DFT results

[DFT-LDA] La2O2Se (space group P-3m1) (remark: doubtful): electron effective mass m* = 0.84 m0
[DFT (PBEsol)] tantalum niobium nitride (TaNb5N6) (space group R32), at 3 GPa: DOS near EF (about ±0.4 eV) = 0.119 states/eV per atom
[r2SCAN meta-GGA] monoclinic gallium(III) sulfide (space group Cc): lowest Γ-point phonon frequency excluding acoustic modes (imaginary reported as negative) = 73.84 cm^-1, mean electronic dielectric constant ε∞ = 5.464, n∞ (orientational average) = 2.337 [experimental value: Ga2S3 (γ, F-43m): electronic permittivity = 5.8 (298 K, infrared reflectivity)]
[DFT (PBEsol)] FePt3 (space group P4/mmm), at 3 GPa: magnetic moment per atom = 0.00 μ_B/atom [experimental value: Fe0.25Pt0.75 (alloy, Fm-3m) at ambient pressure: saturation moment per atom = 0.94 μB (4.2 K, magnetization)]
[rev-vdW-DF2] Ge4SSe3 (space group Pm), at 2 GPa: volume per atom = 21.6 Å³ per atom
[r²SCAN+rVV10] In2AlAsSb2 (space group Imm2): calculated smallest direct gap = 0.411 eV
[DFT (PBE)] trizinc diantimonide (Zn3Sb2) (space group Pn-3m): calculated band gap = 0.00 eV
[DFT (PBE)] CrSBr, sheet: electron affinity (EA) = 5.05 eV
[PET-MAD-S 1.6 (machine-learned potential)] YAlO3 (space group R-3c), at 2.5 GPa: volume per atom = 10.0 Å³ per atom [experimental value: YAlO3 (P63/mmc) at ambient pressure: volume = 12.34 Å³/atom (diffraction)]
[r²SCANh+D4] Mg5Zn3O8 (space group R3m): calculated smallest direct gap = 4.034 eV
[DFT (PBEsol)] BeCe2As2Te (space group P-6m2), at 3 GPa: cell parameter a = 4.351 Å, lattice constant c = 10.57 Å, calculated density = 5.427 g/cc, mean distance to the closest neighbouring atom = 2.491 Å, shortest Be–neighbor distance in the first coordination shell = 2.038 Å, longest Be–X distance (X = first-shell neighbor) = 2.038 Å
[DFT-LDA] ScInGa2O6 (space group R3), R3 order with 46% unlike pairs (remark: doubtful: it includes the strain energy of another functional's geometry): configurational energy relative to the ordered R3 structure containing 54% unlike pairs = 13.17 meV/atom